Calculated properties

formula, space group, system, method, remark, average volume per atom [Å³/atom], experiment
CrY2TeO8, Cmmm, -, r²SCAN, -, 13, -
Hg3Be3SeTe5, P3m1, uniaxial [0001] strain of +2%, PBEsol, -, 27, -
LiOsI6, R-3m, at 1 GPa, MACE-MPA-0 (machine-learned potential), -, 40, -
Ga2Zn3CdAg2S8, P1, external pressure of 4 GPa, PBEsol, -, 20, -
Sc3Ti3FeBiSb, P-6, -, SevenNet-0 (machine-learned potential), -, 20, -
HfNa2Cs2S4, C222, -, HSE06, -, 35, -
Sr2BiSbO4BrCl, Pm, at 4 GPa, TPSS, -, 21, -
L12 Co3Ti, Pm-3m, -1.5% biaxial strain parallel to (110), r²SCAN, doubtful, 11, unstrained Co3Ti (Pm-3m): volume 11.80 Å³/atom (diffraction)
Nb2Ti3C4, C2/m, -3.6% biaxial strain parallel to (010), r²SCAN, -, 11, -
GePb10C3, R3m, -, rev-vdW-DF2, -, 28, -
CAl4Cl6O, R3m, -, HSE06+D3, -, 27, -
ordered BaZn3.5Cd0.5, P-4m2, -, r²SCAN, -, 23, -
Sn3V2Se10, P-3m1, external pressure of 4 GPa, r2SCAN+D3(BJ), -, 22, -
Au2SrBaS2Cl2, P4mm, -, PET-MAD-S 1.6 (machine-learned potential), -, 25, -
La4Co2ZnCd2, Pm, -, PBEsol, -, 24, -
ZnHg4SeTe4, I-4m2, +1% biaxial strain parallel to (001), r²SCAN, -, 33, -